Q: What does r2SCAN+D3(BJ) give for Mg2CdZnO4 [I-42m, No. 121] ((001) biaxial strain, ε = +2.4%) (remark: without LO-TO splitting)?
A: The top optical phonon is 534 cm-1.

Q: What does PBEsol give for spinel hafnium(IV) nitride (remark: without LO-TO splitting)?
A: The top optical phonon is 805 cm-1.

Q: What does PET-OMat-S (machine-learned potential) give for TiNbMoCu5 [P4/mmm, No. 123] (remark: without LO-TO splitting)?
A: The top optical phonon is 250 cm-1.

Task: estimate the HSE06 result for TiTaB2 [Amm2] (remark: without LO-TO splitting).
Answer: top optical phonon 720 cm-1

Q: What does r²SCAN give for ZnSeF [C2, No. 5] (+2.4% (001) biaxial strain, out-of-plane dimension fixed) (remark: without LO-TO splitting)?
A: The top optical phonon is 500 cm-1.

Q: What does PBEsol give for calcium pyrovanadate (Ca2V2O7) [P-1, No. 2] ((001) biaxial strain, ε = +2%) (remark: without LO-TO splitting)?
A: The top optical phonon is 912 cm-1.

Q: What does r²SCAN give for CdHgZn2Se4 [P-42m, No. 111] (remark: without LO-TO splitting)?
A: The top optical phonon is 198 cm-1.

Task: estimate the r²SCAN result for D03-ordered triiron aluminide ((111) biaxial strain, ε = +3.6%) (remark: without LO-TO splitting).
Answer: top optical phonon 362 cm-1

Task: estimate the r²SCAN result for TiPtGa [P6_3/mmc, No. 194] (remark: without LO-TO splitting).
Answer: top optical phonon 288 cm-1

Task: estimate the PET-OMAD-S (machine-learned potential) result for CsCl-type iron monosilicide (at a pressure of 12 GPa) (remark: without LO-TO splitting).
Answer: top optical phonon 363 cm-1
Experimentally, FeSi (cubic B20, P213) at ambient pressure has a highest zone-centre phonon of 454 cm⁻¹ (single crystal, 4 K, far-infrared reflectivity).

Task: estimate the r²SCAN result for InGaB2N4 [Amm2, No. 38] (+3.6% axial strain in the [010] direction) (remark: without LO-TO splitting).
Answer: top optical phonon 931 cm-1

Q: What does PBEsol give for Ca3Cd2 [Immm, No. 71] (remark: without LO-TO splitting)?
A: The top optical phonon is 182 cm-1.